Simulation summary

Within DFT-r2SCAN, RuPd2NiSi2 in No. 156 is found to have an electronic density of states near the Fermi level (within about 0.2 eV) of 0.484 states/eV per atom. ordered BiTe0.5Se0.5 in No. 156 was studied in PBE+D3(BJ), where its enthalpy of formation equals -0.26 eV/atom. Mg6As2BiSb in No. 39 was studied in SevenNet-l3i5 (machine-learned potential), where its bulk modulus B_0 equals 38 GPa. Within PET-OMat-S (machine-learned potential), Ca3ReH7 in P63/mmc is found to have an average volume per atom of 13.1 Å³ per atom. ordered Bi2S0.5Se0.5Te2 in No. 12 was studied in DFT-r2SCAN, where its calculated E_g^dir equals 0.308 eV. ordered Mg0.5Hg0.5Se in No. 156 was studied in vdW-DF-cx, where its calculated E_g^dir equals 0.449 eV. TaWSe4 in No. 187 (uniaxial [11-20] strain of -1%) was studied in optB88-vdW, where its electronic density of states near the Fermi level (within about 0.2 eV) equals 0.434 states/eV per atom. WP2 in No. 36 (+1% equibiaxial strain in (100)) was studied in DFT-PBE, where its longest P–neighbour distance in the first coordination sphere equals 2.183 angstrom and its relative change in the (100) interplanar spacing equals -0.629 %. Within HSE06@PBE, ordered In0.5Ga0.25Al0.25N in No. 6 (uniaxial [001] strain of +2%) is found to have a calculated E_g^dir of 1.665 eV. Within DFT-PBEsol, ScPb2NbO6 in No. 123 is found to have an average volume per atom of 13.3 Å³ per atom. Experiment gives InSb (F-43m) a density of 5.77 g/cm³ (300 K). Experiment gives InSb (P63mc) a = 4.571, c = 7.522 Å (nanostructure, X-ray diffraction). wurtzite InSb was studied in DFT-PBE, where its a-axis length equals 4.681 angstrom, its c-axis lattice parameter equals 7.699 angstrom, its theoretical density equals 5.378 g/cm³ and its mean nearest-neighbor separation equals 2.871 angstrom. YPd3Ge in No. 99 (+3% equibiaxial strain in (001)) was studied in DFT-PBEsol, where its electronic density of states near the Fermi level (within about 0.2 eV) equals 0.558 states/eV per atom, its energy difference ΔE with respect to the unstrained lattice equals 12.10 meV atom⁻¹ and its avg. in-plane stress (+ = tension) equals 3.300 GPa.